| Crystal | Space group | Case | Functional | Remark | Result | expt. |
|---|---|---|---|---|---|---|
| MgAlBO$_{4}$ | Pnma | - | r²SCAN+rVV10 | - | computed band gap E$_{g}$ 7.17 eV | - |
| Cu$_{2}$SiSe$_{3}$ | Cc | carriers: electrons | HSE06 with spin-orbit coupling where it matters, over all directions | - | average electron effective mass 0.18 mₑ | - |
| Cu$_{2}$GeTeS$_{2}$ | Cc | - | r2SCAN meta-GGA | - | bulk modulus K 71 GPa | - |
| LaCo$_{2}$GeN | Cmcm | - | r2SCAN meta-GGA | - | total magnetic moment per atom 0.00 μ_B/atom | - |
| Mn2YGeC | Cmcm, no. 63 | - | r2SCAN meta-GGA | - | highest magnetic moment on any atom 2.50 μB; net magnetization 0.00 T; Fermi-level spin polarization magnitude 0.00 %; energetic preference for ferromagnetism over the lowest-lying alternative ordering -86 meV per magnetic atom | - |
| CrNi$_{4}$ | I4/m | compare: elements | RPBE | - | volume calculated with the RPBE functional 11.31 Å³ per atom; ΔE$_{f}$ (RPBE) -0.002 eV/atom; largest magnetic moment on any atom in GGA-RPBE 1.59 μB | - |
| CdInSbTe | R3m | - | r²SCAN+rVV10 | - | modulus of rigidity 18 GPa; modulus of elasticity 47 GPa | - |
| PbSnTe$_{2}$ | P4/mmm | - | r²SCAN+rVV10 | - | mass density 7.31 g/cm3; E$_{compound}$ − E$_{competing}$ phases 8 meV/atom; energy of cohesion 3.27 eV/atom | - |
| Li$_{2}$CaI$_{4}$ | C2/m | - | diffusion Monte Carlo on cohesion (with LDA's fixed nodes) | - | E$_{coh}$ (DMC) 3.11 eV/atom | - |
| ZrVSi | P4/nmm | - | the relaxation of a second structure type (r²SCAN) | - | DFT energy gap shift ΔE$_{g}$ on adopting the C1_b (half-Heusler) structure 0.00 eV; volume difference of the half-Heusler phase relative to the original structure 13.7 % | - |
| KInSe$_{2}$ | I4/mcm | - | r2SCAN meta-GGA | - | atomic volume 28.8 Å³ per atom | KInSe2 (C2/c): volume 31.17 Å³/atom (diffraction) |
| SrMnN2 | Pbca | - | r2SCAN meta-GGA | - | highest magnetic moment on any atom 2.61 μB; net magnetization 0.00 T; Fermi-level spin polarization magnitude 0.00 %; energetic preference for ferromagnetism over the lowest-lying alternative ordering -9 meV per magnetic atom | - |
| MgCd$_{2}$O$_{3}$ | Imm2 | - | r²SCAN+rVV10 | - | total magnetic moment per atom 0.00 μ_B/atom | - |
| Cu$_{2}$CdSnTe$_{3}$S | Cm | - | HSE06+D3 | - | computed smallest direct band-gap energy E$_{g}$,dir 0.90 eV; computed band gap with SOC 0.75 eV; mass density 6.04 g/cm3; E$_{compound}$ − E$_{competing}$ phases 17 meV/atom | - |
| Na3Ni2SbO6 | C2/m | - | r²SCAN+DMFT at 600 K, paramagnetic | - | max. local √⟨m_z²⟩ (DMFT) 1.92 μB; maximum persistent local magnetic moment along one axis in the paramagnetic state (DMFT) 1.89 μB; DMFT band gap in the paramagnetic phase 4.0 eV | - |
| Fe$_{7}$Ni$_{3}$ | C2/m | - | PBEsol+DMFT at 600 K with a fixed double counting | - | percentage of magnetic-ion-derived states at the poorer edge of the DMFT gap E$_{g}$, reported as 0 if E$_{g}$ is zero or set by a wide band 0.00 %; mean persistent Fe moment (DMFT) 2.12 μB | - |
| BaSeF | C2/m | - | diffusion Monte Carlo on cohesion (with LDA's fixed nodes, against r²SCAN+rVV10) | - | DMC correction to E$_{coh}$ -0.15 eV/atom | - |
| SnTe | Pnma | - | r²SCAN+rVV10 | - | mass density 6.35 g/cm3; E$_{compound}$ − E$_{competing}$ phases 13 meV/atom; energy of cohesion 3.26 eV/atom | SnTe (Fm-3m): density 6.45 g/cm³ (298 K), cohesive energy 568 kJ/mol, or 2.94 eV per atom (heats of formation) |
| AsTe | Fm$\bar{3}$m | - | r2SCAN meta-GGA | - | bulk modulus K 68 GPa | - |
| Zr3Co8In | P3m1 | - | the RPA on the volume (on r²SCAN's orbitals) | - | RPA atomic volume 13.93 Å³ per atom | - |
| Al2Pd2Ce | P4/nmm, no. 129 | - | r2SCAN meta-GGA | the magnetic order is undecided | highest magnetic moment on any atom 1.01 μB; net magnetization 0.15 T; Fermi-level spin polarization magnitude 6 %; energetic preference for ferromagnetism over the lowest-lying alternative ordering 0.0 meV per magnetic atom | - |
| LaCu$_{3}$Fe$_{4}$O$_{12}$ | Im$\bar{3}$ | - | r2SCAN meta-GGA | - | total magnetic moment per atom 0.70 μ_B/atom | - |
| Ra$_{2}$GaSbS$_{5}$ | Pnma | - | r²SCAN+rVV10 | - | bulk modulus K 31 GPa | - |
| Zr$_{2}$VN$_{3}$ | Immm | - | r2SCAN meta-GGA | - | bulk modulus K 245 GPa | - |